DFT results

chalcopyrite BeSiN2 (under uniaxial strain of +0.8% in the [001] direction) was studied in GGA-PBEsol, where its mean lateral strain ε_lat equals -0.242 %. Within GGA-PBEsol, diaspore (HAlO2) (Pnma) is found to have a cell volume per atom of 7.3 Å3/atom. As measured, it has a volume of 7.38 Å³/atom (diffraction). WSnS4 (P-6m2) (on the lattice of WReS4) was studied in rVV10, where its electronic density of states near the Fermi level (within about 0.2 eV) equals 0.212 states/eV per atom. Within vdW-DF-cx, Ag3SI (R3) is found to have an average electron effective mass of 0.18 m_e.